Simulation summary

FePdSb (P4/nmm) | revTPSS | theoretical energy band gap 0.00 eV
scandium polonide (P63/mmc) | r2SCAN (remark: doubtful) | average electron speed at the Fermi level 2.844 10⁵ m/s
MoB-type tungsten monoboride | r2SCAN | length of lattice vector a 3.132 Å | cell length c 16.91 Å | density 15.59 g/cm3 | ⟨d_NN⟩ 2.104 Å; vs experiment: a = 3.115, c = 16.93 Å (α, MoB type), density 15730 kg/m³ (tetragonal)
phenanthrene (C14H10), 2 GPa | r2SCAN+D3(BJ) (remark: without LO-TO splitting) | highest phonon wavenumber at q = 0 (without LO–TO splitting) 3238 cm⁻¹; vs experiment: C14H10 (P21) at ambient pressure: highest zone-centre phonon 3088 cm⁻¹ (295 K, Raman scattering)
1T-HfS2 (P-3m1), -1% uniaxial strain along [0001] | LDA | reciprocal of the direction-averaged inverse hole effective mass 0.763 m_e
Co4Pt3 (Imm2) | PET-OMat-S (machine-learned potential) | cell volume per atom 13.1 Å3/atom
ordered Sc4.5Al1.5N (P-3m1), biaxial ε_∥ = +3%, (0001) plane | PBEsol | theoretical energy band gap 0.00 eV
Y6WO12 (R-3), -1% uniaxial strain along [0001] | TASK | theoretical smallest direct gap 4.097 eV